Computed values

HSE06 predicts that Mo at the Ag position in orthorhombic AgCNS (1 of 8 replaced) (remark: doubtful: the cell isn't fully relaxed) has a calculated widest gap in the density of states around E<sub>F</sub> of 1.455 eV, a calculated HOMO-LUMO gap of 1.455 eV, a total magnetic moment per cell of 3 Bohr magnetons and a highest spin moment of any atom of 1.698 Bohr magnetons. Measurements on AgCNS (C2/c) find a band gap of 3.4 eV (powder, nanostructure, diffuse reflectance).

MACE-MPA-0 (machine-learned potential) predicts that VZn<sub>5</sub>Pt<sub>3</sub> (space group #44) has a V/N of 15 Å3/atom.

PBEsol+DMFT predicts that Fe at the Ru position in RuIr<sub>3</sub>Co<sub>3</sub> (space group #176) (1 of 4 replaced) has a maximum dynamically screened moment of a d shell in the paramagnetic state of 2.019 Bohr magnetons and an instantaneous d-shell moment (maximum over sites) of 2.498 Bohr magnetons.

revPBE0 gives Ba2Sr2CuAgSb2 (space group P-4m2) (remark: doubtful: it includes the strain energy of another functional's geometry) a mixing energy relative to BaSrAgSb and BaSrCuSb in the F-43m structure of 0.630 meV/atom.

r2SCAN gives Sr<sub>3</sub>Pt<sub>8</sub>Zn (space group #8) a lattice parameter a of 9.468 angstrom, a b-axis length of 5.466 angstrom and a length of lattice vector c of 9.437 angstrom.

PBEsol gives Ta at the Hf position (site 1 of 2) in ordered Hf<sub>0.75</sub>Zr<sub>0.25</sub>C (space group #123) (1 of 12 replaced) a substitution energy of 0.3 eV.

PBEsol gives IrNi<sub>5</sub> (space group #12) a DOS within ~0.2 eV of E<sub>F</sub> of 1.745 states/eV per atom, a degree of spin polarisation around E<sub>F</sub> of -32.04 %, a Hill-averaged shear modulus G<sub>H</sub> of 108.8 GPa, a Young's modulus E in the Hill approximation of 283.9 GPa, a highest spin moment of any atom of 0.586 Bohr magnetons and a polycrystalline Poisson's ratio ν (Hill average) of 0.305.

PET-OMat-S (machine-learned potential) gives Co<sub>8</sub>Pt<sub>3</sub> (space group #12) a bulk elastic modulus of 110 GPa.

LDA gives beta-Ca<sub>3</sub>N<sub>2</sub> (remark: doubtful: it includes the strain energy of another functional's geometry) an E<sub>form</sub> of -1.3 eV per atom. Experimentally, Ca3N2 (Ia-3) has a formation enthalpy of -108.2 kcal/mol (298 K).

MS1 predicts that CaNiAgGe (space group #129) (remark: doubtful: it includes the strain energy of another functional's geometry) has an E<sub>form</sub> of -0.3 eV per atom.

SevenNet-0 (machine-learned potential) predicts that a neutral Ga interstitial in GaAl4P4As (space group Cm) (30-atom cell, from the pure elements) has a formation energy of 1.9 eV.

vdW-DF-C09 predicts that the (010) surface of LaCuO3 (space group Pbcm) (12.6 Å film) has an ionization energy of 4.7 eV.

rVV10 gives a 2D sheet of TaSn<sub>2</sub>SSe<sub>5</sub> (space group #8) (2-layer) a vacuum work function of 5.5 eV.

r2SCAN gives a Pt<sub>2</sub>Pd<sub>8</sub>Sn(001) slab (space group #12) (17.8 Å thick) an average nearest-neighbor distance of 2.725 angstrom, an extent of the slab's atomic coordinates along the surface normal of 17.16 angstrom and a min. internuclear distance of 2.648 angstrom.

r2SCAN+D3(BJ) gives AgGaP2Se4S2 (space group C2) an E<sub>form</sub> of -0.3 eV per atom.

rev-vdW-DF2 predicts that orthorhombic LaTiO<sub>3</sub> has a DOS within ~0.4 eV of E<sub>F</sub> of 0.459 states/eV per atom.

PBEsol gives a (001) surface slab of GdP (around 8 angstroms thick, outermost gadolinium swapped out for zirconium) a magnetic moment of 1.2 μB per atom.

r2SCAN predicts that HfGeN<sub>2</sub>O (space group #9) has an E<sub>form</sub> of -1.5 eV per atom.

PBEsol predicts that the (11-20) surface of Hf2CN4 (space group P-3m1) (3.5 Å film) has a CBM depth below vacuum of 3.3 eV.

HSE06 gives a neutral Ar interstitial in CaPt3B (space group P-31m) (30-atom cell, from the pure elements) (remark: doubtful: it includes the strain energy of another functional's geometry) a formation energy of 7.1 eV.

PBEsol predicts that YNiCuSi<sub>2</sub> (space group #119) has an E<sub>form</sub> of -0.8 eV per atom.

r2SCAN predicts that ordered Hf<sub>0.25</sub>Ti<sub>2.75</sub>N<sub>4</sub> (space group #6) has an E<sub>form</sub> of -1.6 eV per atom.

r2SCAN gives a Nb<sub>4</sub>N<sub>5</sub>(110) slab (space group #87) (19.3 Å thick) a surface energy γ of 2.3 J/m².

r2SCAN predicts that Hf<sub>2</sub>TiPd<sub>2</sub>Ni<sub>2</sub>As<sub>4</sub> (space group #6) has a V/N of 16 Å3/atom.